First-principles data

CdScPdNi in F-43m was studied in HSE06 hybrid DFT, where its density of states within about 0.2 eV of the Fermi level equals 0.467 states/eV per atom and its mean Fermi velocity equals 7.418 10⁵ m/s.
Within TASK, Nb2Rh3 in Immm is found to have a density of states within about 0.2 eV of the Fermi level of 0.786 states/eV per atom.
Ni$_{12}$SnSi$_3$ in P4/mmm was studied in optB86b-vdW (remark: doubtful: it includes the strain energy of another functional's geometry), where its formation energy equals -0.39 eV per atom.
Within vdW-DF3-opt1, spinel ZnGa2O4 in Fd-3m (-0.8% uniaxial strain along [001]) is found to have a computed smallest direct gap of 2.639 eV.
Within GGA-PBEsol, V4W in I4/m is found to have an elastic constant C33 of 345.8 GPa, an elastic constant C44 of 38.53 GPa, a Poisson's ratio (Hill average) of 0.384, a longitudinal speed of sound in a polycrystal of 5.540 km/s, a transverse speed of sound in a polycrystal of 2.408 km/s and an elastic Debye temperature of 340.1 K.
Within SevenNet-l3i5 (machine-learned potential), MoIrNi in P2$_1$/m (remark: doubtful: it relaxed to a cell whose proportions differ from the given one's by over 8%; without LO-TO splitting) is found to have a highest zone-center phonon frequency of 218 cm⁻¹.
Within HSE06 hybrid DFT, WMoRu$_5$Ir in P1 is found to have a computed band gap of 0.00 eV.
Au$_2$Al$_2$C$_3$ in R3m was studied in AM05, where its formation energy equals 0.91 eV per atom.
Within MVS, SrCaS2O8 in R-3 (+1.6% uniaxial strain along [0001], other dimensions held) is found to have a mean electron effective mass of 0.50 electron masses.
C$_{10}$H$_8$I$_2$N$_2$Pd in C2/c was studied in rVV10 (remark: doubtful), where its mean electron effective mass equals 2.00 electron masses.
SrCdCr2O8 in I-4m2 was studied in SCAN+rVV10 (remark: doubtful), where its mean electron effective mass equals 5.25 electron masses.
TaTi$_2$ in Fd$\bar{3}$m was studied in rev-vdW-DF2+SOC, where its net magnetic moment equals 0.49 μB per atom.
Within GGA-PBEsol, CrCoCuIn in P4/nmm is found to have a volume of 13.5 Å³ per atom.
NaBa4Ta3O12 in Im-3m (+4.5% shear strain between [110] and [001]) was studied in HSEsol+SOC (remark: doubtful: the result may have an error that comes from the set-up or the analysis), where its hole mass (harmonic mean over directions) equals 0.904 m_e.
CsAgBr2I in I4/mmm was studied in MACE-MPA-0 (machine-learned potential), where its formation energy equals -1.00 eV per atom.
Ru$_5$NiSi$_6$ in C2/m (-1% uniaxial strain along [010]) was studied in r2SCAN meta-GGA, where its volume equals 12.2 Å³ per atom.
Within DD-RSH-CAM, high-pressure clinoenstatite (MgSiO3) in C2/c (+1% biaxial strain in the (100) plane) is found to have a computed band gap of 8.85 eV. Experiment gives unstrained MgSiO3 (enstatite, Pbca) a band gap of 8.8 eV (300 K, normal-incidence specular reflectance).
Cu$_2$MgGeS$_2$Se$_2$ in C2 was studied in HSE06 hybrid DFT, where its computed smallest direct gap equals 1.712 eV.
SrPtGe$_3$ in I4mm (-3% biaxial strain in the (001) plane) was studied in GGA-PBEsol, where its volume equals 19.7 Å³ per atom.
MgHf$_2$N in R$\bar{3}$m (started as R-3m) was studied in HSE06 hybrid DFT (remark: doubtful: it includes the strain energy of another functional's geometry), where its formation energy equals -0.94 eV per atom.
Within PBE+U, Ba2FeGaO5 in Ima2 is found to have a largest spin moment on one atom of 4.220 μB.
Within r2SCAN-L, YbCuGe in P6$_3$/mmc is found to have a density of states within about 0.2 eV of the Fermi level of 0.472 states/eV per atom.
Within GGA-PBEsol, MgCoIrSn in F$\bar{4}$3m (on the lattice of MgRuIrSn) is found to have a net magnetic moment of 0.10 μB per atom.
Within PET-OMat-S (machine-learned potential), Cu$_6$Sn$_5$ in C2/c is found to have a volume of 18.3 Å³ per atom. In the lab, it shows a volume of 17.78 Å³/atom (diffraction).